Computed values

[PET-MAD-S 1.6 (machine-learned potential)] TaNb2C3 (space group P-3m1): volume = 11.3 A^3/atom
[optB88-vdW] GaN, +1.2% uniaxial strain along [1-100]: volume = 11.9 A^3/atom [experimental value: unstrained GaN (P63mc): volume 11.52 Å³/atom (diffraction)]
[PET-OMAD-S (machine-learned potential)] W2MoGe2Si4 (space group Cm): volume = 13.9 A^3/atom
[GGA-PBE] AlN: volume = 10.7 A^3/atom [experimental value: volume 10.43 Å³/atom (diffraction)]
[GGA-PBEsol] Ta5SbAs3 (space group Cm), +2% biaxial strain in the (001) plane: volume = 19.0 A^3/atom
[Stillinger-Weber (force field)] HgZn3S3Te (space group Cm): volume = 23.1 A^3/atom
[PET-MAD-S 1.6 (machine-learned potential)] InGaNAs (space group P3m1), +3% uniaxial strain along [0001]: volume = 19.3 A^3/atom
[PET-OMAD-S (machine-learned potential)] TaVP2 (space group C2), +0.5% biaxial strain in the (001) plane: volume = 14.4 A^3/atom
[PET-MAD-S 1.6 (machine-learned potential)] Ti3Mo3Al4 (space group Amm2): volume = 15.8 A^3/atom
[SevenNet-l3i5+D3(BJ) (machine-learned potential)] rhombohedral perovskite LaAlO3, +2% uniaxial strain along [0001]: volume = 11.0 A^3/atom [experimental value: unstrained LaAlO3 (R-3c): volume 11.05 Å³/atom (diffraction)]
[GGA-PBEsol] KLiBi2O6 (space group R3): volume = 13.7 A^3/atom
[GGA-PBEsol] TiTaO4 (space group Cmmm), at 7.5 GPa: volume = 10.8 A^3/atom
[MACE-MPA-0 (machine-learned potential)] CdMnTe2 (space group Cm), +3.6% uniaxial strain along [010]: volume = 35.2 A^3/atom
[DFT-LDA] NaPF6 (space group R-3): volume = 10.6 A^3/atom [experimental value: NaPF6 (Fm-3m): volume 13.79 Å³/atom (diffraction)]
[PET-OMat-S (machine-learned potential)] Ta2C (space group Pbcn): volume = 14.0 A^3/atom [experimental value: Ta2C (P-3m1): volume 13.77 Å³/atom (293 K, diffraction)]
[PET-OMAD-S+D3(BJ) (machine-learned potential)] In4TeSeS2 (space group P3m1): volume = 27.4 A^3/atom
[GGA-PBE] PdAuSn8 (space group C222): volume = 25.4 A^3/atom
[PET-OMat-S (machine-learned potential)] TiHf2TaO8 (space group Pmmm): volume = 12.1 A^3/atom
[GGA-PBEsol] Ag5NiSn2 (space group Pm): volume = 17.2 A^3/atom
[r²SCAN] ZrRuSi (space group P-62m): volume = 15.9 A^3/atom [experimental value: volume 15.78 Å³/atom (diffraction)]
[r²SCAN] Zr4Al3C6 (space group P6_3/mmc), +2% uniaxial strain along [11-20]: volume = 12.5 A^3/atom
[GGA-PBEsol] Ta2O5 (space group Pbam), -2% biaxial strain in the (001) plane: volume = 16.6 A^3/atom [experimental value: unstrained Ta2O5 (Pmmm): volume 12.73 Å³/atom (diffraction)]
[GGA-PBE] WP2 (space group C2/m), -1.5% biaxial strain in the (001) plane: volume = 14.6 A^3/atom [experimental value: unstrained WP2 (C2/m): volume 14.60 Å³/atom (diffraction)]
[DFT-LDA] NbCo (space group Pm-3m): volume = 13.5 A^3/atom